| Formula | Space group | Case | measured | Method | Remark | Calculated energy band gap [eV] |
|---|---|---|---|---|---|---|
| MoWO6 | R3m | -1% uniaxial strain parallel to [0001] | - | ωB97X | - | 8.74 |
| Pt2TiSe6 | P-3m1 | pressure: 2 GPa | - | rev-vdW-DF2 | - | 0.00 |
| Nb3V | P4/mmm | - | - | HSE06 | - | 0.00 |
| Nb3BeTa2 | R-3m | - | - | r2SCAN+rVV10 | - | 0.00 |
| AuCsF4 | Immm | - | - | r²SCAN | doubtful: two programs disagree under PBEsol | 2.93 |
| BaPBiO6 | P312 | - | - | PBEsol+U | - | 1.43 |
| SnCaSe2 | R-3m | constrained to the SrSnSe2 lattice | - | HSE12 | - | 1.74 |
| Ag2Al2Se2TeS | P1 | at 4 GPa | - | HSE06 | - | 2.41 |
| InS | Fmm2 | - | InS (Pnnm): band gap 1.9 eV (single crystal, 300 K, optical measurements) | HSE06+D3 | - | 1.83 |
| MgSeF | C2/m | - | - | PBEsol | - | 0.00 |
| pyrargyrite (Ag3SbS3) | - | - | band gap 1.9 eV (approximate) | GW (G0W0@r2SCAN) | - | 1.85 |
| TaCoCu4 | F-43m | on the lattice of TaIrCu4 | - | HSE06 | - | 0.00 |
| AgLuYO2 | I4mm | - | - | HISS | - | 0.00 |
| Zn2HgCdSe4 | P-42m | constrained to the CdHgZn2S4 lattice | - | evGW0@r2SCAN | - | 1.72 |
| Te2Se | R3m | biaxial ε∥ = -3%, (0001) plane | - | rev-vdW-DF2 | - | 0.37 |
| Na2K2STe | P4mm | - | - | AM05 | - | 2.02 |